Calculated properties

Q: What does HSE06+SOC give for Sn$_{2}$O(CN$_{2}$) (space group Pccn)?
A: The undoped carriers of each sign (900 K) is 2.6e+14 per cm³.

Q: What does DFT-r2SCAN give for gold-197 Mössbauer spectra of Ca$_{2}$AuIn$_{3}$ (space group Pmm2)?
A: The quadrupole splitting (Au) is 4.11 mm/s, the field gradient Vzz (Au) is 38.7 ×10²¹ V/m² and the field gradient's asymmetry (Au) is 0.09.

Task: estimate the r2SCAN with HSE06 band edges result for Mg on Pt's site in MgPd2PtO6 (space group Cmmm) (in equilibrium with the phases into which the crystal would decompose).
Answer: formation energy with Fermi level at valence band top (charge 0) 0.85 eV

Task: estimate the r2SCAN+SOC result for YZrFe$_{4}$Si$_{4}$ (space group P4/mmm).
Answer: orbital moments (spins along c, Y) 0.006 μB, orbital moments (spins along c, Zr) 0.008 μB, orbital moments (spins along c, Fe) 0.064 μB, orbital moments (spins along a, Y) 0.012 μB, orbital moments (spins along a, Zr) 0.014 μB and orbital moments (spins along a, Fe) 0.063 μB

Q: What does DFT-r2SCAN give for Co$_{2}$NiInN (space group P4/mmm)?
A: The bulk over shear modulus is 3.67.

Q: What does DFT-r2SCAN give for MgIr$_{2}$Si (space group Cmcm)?
A: The field gradient Vzz (Ir) is 4.24 ×10²¹ V/m² and the field gradient's asymmetry (Ir) is 0.72.

Task: estimate the r2SCAN+rVV10 result for BaSiF$_{6}$(10$\bar{1}$0) [R$\bar{3}$m] on SiO$_{2}$(110) [I$\bar{4}$2d].
Answer: work of separation 0.79 J/m² and interface dipole 0.44 eV

Q: What does DFT-r2SCAN give for Cr$_{3}$N$_{2}$ (space group R$\bar{3}$c)?
A: The Curie Weiss temperature is -1010 K.

Task: estimate the DFT-r2SCAN result for c-Zr3N4 (space group I-43d) (at 300 K).
Answer: frequency below which heat is carried in 100 nm grains (50%) 120 cm-1 and frequency below which heat is carried in 100 nm grains (90%) 289 cm-1

Task: estimate the GW (G0W0 from HSE06) result for Heusler Ru$_{2}$TiSi.
Answer: computed band gap 0.42 eV
In experiments on it, the band gap is 0.24 eV (polycrystal).

Task: estimate the r2SCAN+SOC result for Pd9Pt2Au (space group P4/mmm).
Answer: orbital moments (spins along c, Pt) 0.171 μB and orbital moments (spins along a, Pt) 0.177 μB

Q: What does HSE06+SOC give for mobile holes (h⁺) in CrO$_{2}$F$_{2}$ (space group P2$_{1}$/c) (remark: The holes are so heavy that they may hop rather than move in bands, which the calculation assumes)?
A: The highest power factor over relaxation time (300 K) is 7.4 ×10¹⁰ W/(m K² s).

Q: What does DFT-r2SCAN give for NaFeN (space group P2$_{1}$/c)?
A: The Neel temperature is 314 K, the fastest magnon speed is 50 km/s and the slowest magnon speed is 9.2 km/s.

Task: estimate the DFT-r2SCAN result for CdMnPtO6 (space group P-31c).
Answer: Curie temperature 190 K, mean field temperature 209 K, Curie Weiss temperature 209 K and magnon bandwidth 49 meV

Task: estimate the r2SCAN+SOC result for GdBiOSe2 (space group P4/nmm).
Answer: orbital moments (spins along c, Gd) 0.018 μB and orbital moments (spins along a, Gd) 0.015 μB

Q: What does r2SCAN+rVV10 give for ZrW$_{2}$(100) [Fd$\bar{3}$m] on Bi$_{2}$Ru$_{2}$O$_{7}$(100) [Fd$\bar{3}$m] (remark: the work of separation missed its lab check)?
A: The contact potential is -0.63 eV.